Simulation summary

K₂CaSnO₄ [P2/m] was studied in MACE-MPA-0+D3(BJ) (machine-learned potential), where its energy of formation equals -2.21 eV per atom. MgScZr [I4mm] was studied in TM, where its density of states within about 0.2 eV of the Fermi level equals 0.842 states/eV per atom, its mean Fermi velocity equals 2.516 10⁵ m/s, its Drude plasma energy (mean over directions) equals 2.709 eV, its Drude plasma energy (in the basal plane) equals 2.992 eV, its Drude plasma energy (along c) equals 2.026 eV and its resistivity times mean free path, ρλ (mean over directions) equals 20.70 10⁻¹⁶ Ω m². Within PET-OMat-S (machine-learned potential), SrCaO₂ [I4₁/amd] is found to have a lowest optical phonon at the zone centre (negative if imaginary) of 139.0 cm⁻¹, a mean lattice thermal conductivity at 300 K of 5.324 W/(m K), a lattice thermal conductivity across the c axis at 300 K of 5.210 W/(m K), a lattice thermal conductivity along the c axis at 300 K of 5.550 W/(m K) and a mean lattice thermal conductivity at 300 K with a single isotope of each element of 5.333 W/(m K). Si5C3Ge2 [I-4m2] (+1.6% biaxial strain in the (001) plane) was studied in DFT (PBEsol), where its volume equals 14.0 Å³ per atom. BaZn₂PtAu [I4mm] was studied in MACE-MPA-0 (machine-learned potential), where its elastic constant C44 equals 25.23 GPa, its Poisson's ratio (Hill average) equals 0.370, its longitudinal speed of sound in a polycrystal equals 3.034 km/s, its transverse speed of sound in a polycrystal equals 1.377 km/s and its elastic Debye temperature equals 163.4 K. Within HSE06 hybrid DFT, ramsdellite titanium(IV) oxide [Pnma] is found to have a calculated smallest direct gap of 4.277 eV. As measured, TiO2 (anatase, I41/amd) has a smallest direct gap of 3.5 eV. Sc₄GeSe₂O [P2/m] was studied in DFT (PBEsol), where its lowest optical phonon at the zone centre (negative if imaginary) equals 88.25 cm⁻¹. AlB₃N₄ [P4̄m2] (at 12 GPa) was studied in DD-r²SCANH, where its calculated smallest direct gap equals 5.688 eV. Within HSE06 hybrid DFT, LiGaS2 [P-4m2] is found to have a calculated smallest direct gap of 3.429 eV. In experiments on LiGaS2 (orthorhombic Pna21), the band gap is 4.15 eV (single crystal, optical absorption). SrLa₂AlO [P4/mmm] was studied in r2SCAN meta-GGA, where its density of states within about 0.2 eV of the Fermi level equals 0.417 states/eV per atom, its Drude plasma energy (mean over directions) equals 3.028 eV, its Drude plasma energy (in the basal plane) equals 3.247 eV, its Drude plasma energy (along c) equals 2.534 eV, its resistivity times mean free path, ρλ (mean over directions) equals 25.99 10⁻¹⁶ Ω m² and its resistivity times mean free path, ρλ (in the basal plane) equals 22.83 10⁻¹⁶ Ω m². TiCu₂Pt [P4mm] was studied in DFT (PBEsol), where its elastic constant C13 equals 164.2 GPa, its elastic constant C33 equals 208.6 GPa, its elastic constant C44 equals 107.4 GPa, its Drude plasma energy (mean over directions) equals 4.612 eV, its Drude plasma energy (in the basal plane) equals 4.717 eV and its Drude plasma energy (along c) equals 4.396 eV. Within r2SCAN meta-GGA, MnAu [P4/mmm] is found to have a density of states within about 0.4 eV of the Fermi level of 0.427 states/eV per atom, a highest zone-centre vibration of the computed cell of 178.2 cm⁻¹ and a largest spin moment on one atom of 4.319 μB. Experiment gives it an ordered moment of 4.2 μB (body-centred tetragonal, c/a < 1, for Mn).